Within GGA-PBEsol, cubic potassium hexachlorostannate (space group Fm-3m) is found to have a largest normal-mode wavenumber at the simulation cell's Brillouin-zone center of 305.7 cm^-1.
In the lab, Ga2O3 (C2/m) shows an electron affinity of 4 eV (approximate). Within r²SCAN, the (001) surface of beta-Ga2O3 (space group C2/m) (5.6 Å film) is found to have an electron affinity of 4.87 eV.
Within r2SCAN+rVV10, natroxalate (NaCO2) is found to have a calculated energy band gap of 3.77 eV.
Within r2SCAN+rVV10, neutral V_F in orthorhombic ZnF2 (zinc fluoride) (space group Pbcn) (calculated in a cell of 24 atoms) is found to have a net μ_spin per cell of 0.969 μ_B and a largest on-site spin moment of 0.057 μ_B.
the (110) fcc titanium surface (t_film = 5.7 Å) was studied in GGA-PBE, where its density of states within about 0.2 eV of the Fermi energy equals 1.770 states/eV per atom.
Within GGA-PBE, I_Se in marcasite-type iron diselenide (sublattice concentration 1/16) (remark: doubtful: it includes the strain energy of another functional's geometry) is found to have an energy of substitution of 1.20 eV.
cubic TaNb (space group Pm-3m) was studied in WC, where its density of states within about 0.4 eV of the Fermi energy equals 1.376 states/eV per atom.
Within GGA-PBEsol, orthorhombic Co2PAs (space group Pmn21) is found to have a density of states within about 0.2 eV of the Fermi energy of 0.534 states/eV per atom.
In the lab, Cs2SiF6 (Fm-3m) shows a = 8.88 Å (K2PtCl6 type). Within r²SCAN, Cs2SiF6 (space group Fm-3m) is found to have a length of lattice vector a of 8.866 Å, a density of 3.888 g/cm³, a mean NN distance of 2.031 Å and a mean F NN distance of 1.704 Å.
Within GGA-PBE, the (100) surface of IrSbTe (space group Pca21) (12.8 Å film) is found to have an ionization potential of 4.77 eV.
The (11-20) surface of CsICl2 (space group R-3m) (6.0 Å film) was studied in PBE+D3, where its calculated energy band gap equals 2.33 eV.
The (11-20) surface of InGaAlP3 (space group P3m1) (7.9 Å film) was studied in GGA-PBE, where its ionization potential equals 5.40 eV.
orthorhombic BiSeCl (bismuth selenochloride) (space group Pnma) was studied in PBE+D3(BJ), where its volume per atom equals 27.4 Å³ per atom.
Within GGA-PBEsol, neutral V_Zr (next to 8 As and 1 Se) in tetragonal Zr2As3Se (space group P4mm) (calculated in a cell of 24 atoms) is found to have a density of states within about 0.4 eV of the Fermi energy of 0.332 states/eV per atom.
As measured, SnS2 (P-3m1) has a density of 4.5 g/cm³ (288 to 298 K). Within GGA-PBE, cubic SnS2 (tin disulfide) (space group Fd-3m) is found to have a length of lattice vector a of 10.55 Å, a density of 4.141 g/cm³, a mean NN distance of 2.604 Å and a min. internuclear distance of 2.604 Å.
A sheet of monoclinic WMoO6 (space group Pm) (2 ML) was studied in HSE06@PBE, where its calculated energy band gap equals 2.24 eV.
the (100) tetragonal BaAl2Te4 surface (space group I422) (t_film = 16.9 Å) was studied in PBE+D4, where its electron affinity equals 3.67 eV.
A neutral Zr-on-Hf antisite in HfZrO4 (space group Pmmn) (48-atom cell, from the pure elements) was studied in GGA-PBEsol (remark: doubtful), where its E_f equals -0.02 eV.
Within HSEsol, the (11-20) trigonal Cu2InAlO4 surface (space group P-3m1) (t_film = 7.8 Å) is found to have an ionization potential of 5.53 eV.
Within r²SCAN, trigonal NaAg2Cu3Cl6 (space group P31m) is found to have a calculated energy band gap of 1.02 eV.
Experiment gives MgO (Fm-3m) a = 4.214 Å (rocksalt, single crystal, XRD 002 reflection) and a density of 3.58 g/cm³ (Irtran 5). MgO (magnesium oxide) was studied in GGA-PBEsol, where its length of lattice vector a equals 4.210 Å, its density equals 3.588 g/cm³, its mean NN distance equals 2.105 Å and its Mg–neighbour distance averaged over the 6 closest atoms equals 2.105 Å.
Experimentally, bulk SnTe (Fm-3m) has a band gap of 0.3 eV (0 K). Within GGA-PBEsol, the (001) surface of rock-salt SnTe (space group Fm-3m) (9.6 Å film) is found to have a calculated Eg^dir of 0.320 eV.
the (101) tetragonal Na2Au surface (space group I4/mcm) (t_film = 11.2 Å) was studied in GGA-PBE, where its mean NN distance equals 2.955 Å, its film thickness t from the outermost nuclear positions equals 9.935 Å and its min. internuclear distance equals 2.837 Å.
A sheet of monoclinic Bi4AsTe4Cl (space group C2/m) (2 ML) was studied in PBE+D3, where its ionization potential equals 4.68 eV.